Simulation summary

At the HSE06+D3(BJ) level, a two-dimensional (2D) nanosheet of Bi3SbTe6 (Cm) (2L) shows a calculated E_g of 0.79 eV.

At the LDA level, Cs3BrI2 (P4/mmm) (remark: doubtful: it includes the strain energy of another functional's geometry) shows an E_form of -1.91 eV per atom.

At the r²SCAN level, the (100) surface of SiSn (Pmma) (16.6 Å film, hydrogen-capped) shows an ionization potential of 4.51 eV.

According to GGA-PBE, a (100) slab of zirconium trialuminide (≈8 Å thick, Al → Co substitution at the outermost Al sites) has a workfunction of 3.93 eV.

According to GGA-PBEsol, a neutral Ge vacancy (next to 3 Ge and 1 Si) in Sn3Ge4Si3 (Cm) (30-atom cell) has a calculated energy gap between occupied and unoccupied states of 0.000 eV.

According to GGA-PBEsol, the (001) surface of Ti2NbCN2 (Immm) (18.3 Å film) has a DOS near E_F (about ±0.2 eV) of 0.411 states/eV per atom.

According to r²SCAN, lead substituting for aluminum (site 1 of 2) in AlGaInAs3 (Pm) (site fraction 1/4) has a ΔE_sub of 1.94 eV.

At the GGA-PBE level, rhodium substituting for platinum (next to 6 Te) in PtSeTe (P-3m1) (site fraction 1/8) shows a ΔE_sub of -0.11 eV.

According to MACE-MPA-0 (machine-learned potential), a neutral Ni vacancy in Co2NiAl3 (P-3m1) (36-atom cell, from the pure elements) has an E_form of 1.27 eV.

According to BLYP, a (001)-oriented surface of rock salt titanium monocarbide (17.2 Å thick) has a workfunction of 4.27 eV. Experiment gives it a work function of 3.8 eV ((001) face, experiment quoted from Oshima et al.).

At the GGA-PBE level, the (010) surface of CoFe (Imma) (5.9 Å film) shows a DOS near E_F (about ±0.2 eV) of 0.794 states/eV per atom, a spin polarisation near the Fermi level of -58.78 % and a largest on-site spin moment of 2.674 μ_B.

At the PBE+D4 level, wurtzite boron monophosphide shows a calculated E_g (direct) of 2.785 eV. In the lab, BP (F-43m) shows a smallest direct gap of 4.25 eV (film, photo- and electroreflectance).